ZrSc₂ZnN₄ in No. 82 / GGA-PBEsol / calculated minimum direct band gap 2.666 eV
NaBiS2 in R-3m / HSE06 hybrid DFT / calculated minimum direct band gap 2.251 eV [experiment: NaBiS2 (alloy, Fm-3m): band gap = 1.4 eV (nanostructure, optical absorption)]
Ag₂PtNiO₄ in No. 10, uniaxially strained by -3% along [010] / BEEF-vdW / calculated minimum direct band gap 0.502 eV
YLi₂O₆I in No. 148, under 8 GPa / LMBJ / calculated minimum direct band gap 5.272 eV